First-principles data

| compound | space group | case | experiment | theory | result |
|---|---|---|---|---|---|
| HfSnS₃ | Pnma | temperature: 300, carriers: holes, doping: 19 | - | r2SCAN | ratio of the maximum p-type power factor along the best axis to the worst-axis power factor at the same carrier concentration (AMSET, 300 K) 2.5; peak p-type ZT at 300 K with an assumed lattice thermal conductivity 0.07; deformation potential E_def of the valence band 2.3 eV; high-frequency dielectric constant ε∞ used in the AMSET calculation 7.9 |
| Ga₃AlN₄ | Pm | - | - | HSE06 with spin-orbit coupling where it matters, averaged at 300 K, over all directions | HSE06 mean hole effective mass mh* 1.41 m₀ |
| Ca₂Zr₇O₁₆ | R3̄ | - | - | r2SCAN | maximum directional lattice thermal conductivity at 300 K from the Boltzmann transport equation with r2SCAN 4.72 W/(m K) |
| BaSb2O6 | P-31m | temperature: 300 | - | HSE06 | κph at 300 K along the most thermally conductive direction, from the BTE at the HSE06 level 10.87 W/(m K); isotropic average of κl at 300 K in the absence of isotopic disorder (HSE06 Boltzmann transport calculation) 8.60 W/(m K); proportion of heat-carrying phonon scattering due to 4-phonon interactions at 300 K (Peierls-Boltzmann equation, HSE06 hybrid functional) 8.2 %; κ-weighted median phonon MFP (HSE06, BTE, 300 K) 25.5 nm; κ_lat (a axis, 300 K, HSE06 BTE) 10.87 W/(m K); lattice contribution to the thermal conductivity along b at 300 K (Boltzmann transport, HSE06 hybrid functional) 10.87 W/(m K) |
| TaNb2VTe8 | P-3m1 | - | - | r2SCAN | average volume per atom 28.4 A^3/atom |
| CaFe2O4-type SrSc₂O₄(001) surface | - | - | - | r2SCAN | surface energy σ 1.22 J/m² |
| Bi₃SbO₇ | P1̄ | - | band gap = 2.71 eV (powder, UV-vis diffuse reflectance) | r2SCAN | calculated band gap 2.84 eV |
| MnCr₂S₄ | C2/m | - | MnCr2S4 (Fd-3m): volume = 18.45 Å³/atom (diffraction) | r2SCAN | average volume per atom 17.4 A^3/atom |
| InGa₂AlO₆ | Pna2₁ | - | - | PBEsol | average volume per atom 10.8 A^3/atom |
| pyrite-type GeN₂ | Pa3̄ | - | - | r2SCAN | electronic contribution to the dielectric constant from r2SCAN 6.70 |
| MgHf5N6 | C2/m | - | - | r2SCAN | difference in reflectivity between polarization directions at a wavelength of 555 nm 10 points |
| La₂CuBi₄ | P4̄m2 | - | - | r²SCAN+rVV10 | average volume per atom 29.6 A^3/atom |
| Bi₂FeGaO₆ | R3 | - | - | r²SCAN+U | magnetization M 0.00 Bohr magnetons per atom |
| DyCu₄In | F4̄3m | - | - | r2SCAN | bandwidth of hyperbolic dispersion 0.00 eV; chroma in the L*a*b* color space 6; color coordinate L* 87; CIELAB red–green component 0.00; b* 6; solar absorptance of a flat surface 33 % |
| BiIn₄Te₃ | I4/mmm | - | - | r²SCAN+rVV10 | average volume per atom 29.7 A^3/atom |
| Li₂HgSiTe₄ | I4̄2m | - | - | r2SCAN | magnetization M 0.00 Bohr magnetons per atom |
| Al₂SnO₅ | P1̄ | - | - | a fit to the RPA's screening (on r²SCAN's bands) | inverse screening radius 1.42 Å⁻¹ |
| Ti3GaC2 | P63/mmc | element: Ga | - | r²SCAN, harmonic | lowest Γ-point optical phonon frequency (r2SCAN, negative if imaginary) 77 cm⁻¹; highest zone-centre mode frequency from r²SCAN, neglecting LO–TO splitting 671 cm⁻¹; softest cell-doubling zone-boundary phonon in r2SCAN (imaginary frequencies given as negative) 44 cm⁻¹; largest imaginary phonon frequency (r2SCAN, given as negative, 0 if none) 0 cm⁻¹; highest phonon frequency calculated with r2SCAN 705 cm⁻¹; mean phonon wavenumber at the r²SCAN level 371 cm⁻¹ |
| SrGe₄O₉ | P321 | - | volume = 12.60 Å³/atom (293 K, diffraction) | r2SCAN | average volume per atom 12.7 A^3/atom |
| Ni₂Mn₃O₈ | Pmn2₁ | - | - | r²SCAN+U | calculated band gap 1.90 eV |
| CaCu₄As₂ | R3̄m | - | - | rev-vdW-DF2 | average volume per atom 15.9 A^3/atom |
| InAlSeS2 | Cmc21 | - | - | HSE06 | calculated min. direct gap 2.73 eV |
| Dy₄P₃ | R3̄m | - | - | r2SCAN | density ρ 7.08 g/cc; DOS at the Fermi level 0.26 per eV per atom |
| CsSn₂(AsO₄)₃ | R3̄c | - | - | HSE06 | calculated band gap 4.23 eV |